DFT results

cubic ZrHg₃ intermetallic (Pm-3m, #221) by SCAN -> DOS within ~0.2 eV of E_F 0.802 states/eV per atom
orthorhombic CaMgHfGe₂ (calcium magnesium hafnium germanide) (Cmmm, #65), biaxial ε_∥ = -1%, (001) plane by DFT (r2SCAN) -> DOS within ~0.2 eV of E_F 0.222 states/eV per atom
tetragonal Bi₂O₂Se (I4/mmm, #139), biaxial ε_∥ = -1.6%, (001) plane by RPBE -> calculated lowest direct bandgap 1.659 eV
tetragonal SrLiMnAs₂ (strontium lithium manganese arsenide) (I-4m2, #119) by DFT-PBEsol -> ρ 5.064 g/cm³, nearest-neighbor distance averaged over all atoms 2.643 Å, a-axis lattice constant 4.160 Å, lattice parameter c 11.34 Å, mean distance between the lithium site and the 4 closest atoms 2.479 Å
fluorite-type CoSi₂ (Fm-3m, #225) by PW91 -> C44 85.50 GPa [expt.: C44 84 GPa (single crystal, 298 K, ultrasonic)]
trigonal NbW₂CN₂ (P3m1, #156), external pressure of 2 GPa by DFT-PBEsol -> cell volume per atom 12 A^3/atom
trigonal Cu₂SnGeO₄ (P-3m1, #164) by DFT-PBE -> ρ 5.486 g/cm³, nearest-neighbor distance averaged over all atoms 1.938 Å, a-axis lattice constant 3.381 Å, lattice parameter c 11.69 Å, mean distance between the tin site and the 6 closest atoms 2.261 Å
β-VSO₅ by DFT (r2SCAN) -> calculated E_g sampled on the k-grid (possibly larger than the full-zone gap, set to 0 when less than 0.1 eV) 0.97 eV
WMo2ReSe8 (Pmm2), on the lattice of WMo2ReS8 by rev-vdW-DF2 -> nearest-neighbor distance averaged over all atoms 2.504 Å, mean distance between the selenium site and the 3 closest atoms 2.511 Å
monoclinic SnPbSi (tin lead silicide) (C2/m, #12), at the lattice parameters of SnGeSi by DFT (LDA) -> DOS within ~0.2 eV of E_F 0.553 states/eV per atom
rhombohedral Ga₂TeSe (R3m, #160), external pressure of 4 GPa by SevenNet-0+D3(BJ) (machine-learned potential) -> lowest optical phonon frequency at Γ (imaginary shown as negative) 30.02 cm^-1
trigonal Pb₂CdI₆ (lead cadmium iodide) (P3m1, #156) by HSE06@PBE -> calculated lowest direct bandgap 2.797 eV
IrPtAl2 (P4/mmm), +2% biaxial strain in the (001) plane by revTPSS -> DOS within ~0.2 eV of E_F 0.270 states/eV per atom, mean Fermi velocity ⟨v_F⟩ 7.602 10⁵ m/s
rhombohedral Sn₂Ge₅Si (R3m, #160) by PW91 -> E_f 0.1 eV per atom
trigonal Mg₄SnSiO₈ (P3m1, #156), under uniaxial strain of +1.5% in the [0001] direction, other dimensions fixed by DFT (LDA) -> harmonic mean of the directional hole effective masses 3.436 m_e, total energy per atom referenced to zero strain 2.422 meV/atom, applied uniaxial stress (σ > 0 for tension) 4.664 GPa
wurtzite InP, biaxial ε_∥ = -3%, (11-20) plane by HSE06@PBE -> calculated bandgap 1.5 eV [expt.: InP (P63mc): band gap 1.42 eV (nanostructure, 300 K, photoluminescence)]
orthorhombic Ru₂Si (ruthenium silicide) (Pnma, #62), biaxial ε_∥ = +2%, (100) plane by DFT (r2SCAN) -> first-shell Ru bond distance (max.) 2.926 Å, lattice strain Δd/d_0 of the (100) planes -1.791 %
rhombohedral Ag₂VNbO₆ (silver vanadium niobium oxide) (R3, #146), at the lattice parameters of Ag₂TaNbO₆ by DFT-PBE -> calculated bandgap 1.7 eV
monoclinic Ge₂SiN₄ (Pm, #6) by DFT-PBE (remark: doubtful) -> harmonic mean of the directional hole effective masses 6.343 m_e
orthorhombic GeCP₂H₅I₃ (Amm2, #38) by DFT (r2SCAN) -> harmonic mean of the directional hole effective masses 0.838 m_e
monoclinic Sn₃Te₂ (tin telluride) (P2₁/m, #11) by DFT-PBE -> E_f -0.1 eV per atom
trigonal TaWN₂ (tantalum tungsten nitride) (P3m1, #156), biaxial ε_∥ = +2%, (11-20) plane by DFT-PBE -> DOS within ~0.2 eV of E_F 0.760 states/eV per atom, mean Fermi velocity ⟨v_F⟩ 2.657 10⁵ m/s, total energy per atom referenced to zero strain 10.32 meV/atom, mean biaxial stress (tension positive) 6.462 GPa
rhombohedral InPO₃ (R3m, #160), uniaxial strain ε = +1.5% along [11-20] by rev-vdW-DF2 -> total energy per atom referenced to zero strain 0.783 meV/atom, applied uniaxial stress (σ > 0 for tension) 1.710 GPa
Rb5PF2 (P4/mmm) by PET-MAD-S 1.6 (machine-learned potential) (remark: doubtful: it relaxed to a cell whose proportions differ from the given one's by over 8%) -> E_f -1.5 eV per atom
tetragonal AlBN₂ (P-4m2, #115), biaxial ε_∥ = -2%, (100) plane by DFT-PBE -> low-frequency dielectric constant 10
tetragonal KLaTi₂O₆ (potassium lanthanum titanium oxide) (P4/mmm, #123) by hybrid DFT (HSE06) -> calculated bandgap 3.3 eV
monoclinic FeCrSiGe (P2₁, #4), biaxial ε_∥ = +1%, (100) plane by DFT (r2SCAN) -> net magnetic moment μ 0.9 μB per atom
tetragonal TlS (I4/mcm, #140), external pressure of 2 GPa by DFT-PBEsol -> cell volume per atom 24 A^3/atom [expt.: TlS (I4/mcm) at ambient pressure: volume 25.76 Å³/atom (diffraction)]
Mn (Im-3m) by SevenNet-l3i5 (machine-learned potential) (remark: not the ground state) -> C11 209.2 GPa, C12 231.4 GPa, C44 169.2 GPa
AgCl (P63mc) by GFN1-xTB (tight binding) -> cell volume per atom 28 A^3/atom [expt.: AgCl (Fm-3m): volume 21.33 Å³/atom (diffraction)]
rhombohedral Ga₇PAs₆ (R3m, #160), biaxial ε_∥ = -2.4%, (0001) plane by PET-MAD-S 1.6 (machine-learned potential) -> cell volume per atom 22 A^3/atom
Sn2S3Se (P3m1) by MACE-MPA-0 (machine-learned potential) (remark: doubtful: it includes the strain energy of another functional's geometry) -> E_f -0.4 eV per atom